Calculated properties

formula & symmetry & case & theory & remark & result & experiment \\
\hline
F4 Mg1 Sr1 & P2$_{1}$ & - & r2SCAN+rVV10 & - & cohesive energy 5.28 eV per atom & - \\
AlB2-type MgB2 & P6/mmm & - & revTPSS & - & elastic constant C33 266 GPa; elastic constant C44 78.3 GPa; elastic constant C66 187 GPa & - \\
Be3 Mn4 O12 S1 Si3 & P$\bar{4}$3n & - & SCAN & - & elastic constant C33 171 GPa; elastic constant C44 55.4 GPa; elastic constant C66 55.4 GPa & - \\
chalcopyrite CdSiAs$_{2}$ & I$\bar{4}$2d & - & HSE06 hybrid DFT & - & calculated band gap 1.47 eV & band gap = 1.51 eV (chalcopyrite) \\
As1 O5 Rb1 Ti1 & Pna2$_{1}$ & - & revPBE+D3 & - & static permittivity 24.1 & - \\
Ge1 P4 Rb4 S12 & C2/c & r2SCAN+rVV10 optimized structure & HSE06 with spin-orbit coupling & - & calculated least direct gap 3.20 eV & - \\
Ba2 Ni1 O6 W1 & Fm$\bar{3}$m & - & PBE0 & - & Debye temperature 439 K & - \\
alpha-KLuW$_{2}$O$_{8}$ & - & - & r2SCANh & - & calculated least direct gap 4.92 eV & - \\
1T-TiSe2 & P-3m1 & - & OFR2 & - & energy of formation -1.23 eV/atom & - \\
rocksalt PbTe & Fm$\bar{3}$m & r2SCAN+rVV10 optimized structure & DD-r2SCANH & - & calculated least direct gap 1.19 eV & smallest direct gap = 0.32 eV (rocksalt, 300 K) \\
YVO4 & I41/amd & - & BLYP & - & static permittivity 12.8 & static permittivity = 9.9 (polycrystal, microwave dielectric measurement) \\
α-CsCl & Pm$\bar{3}$m & - & r2SCAN0 & without LO-TO splitting & top optical phonon 96 cm-1 & CsCl (Pm-3m): highest zone-centre phonon = 101 cm⁻¹ (film, far-infrared transmission) \\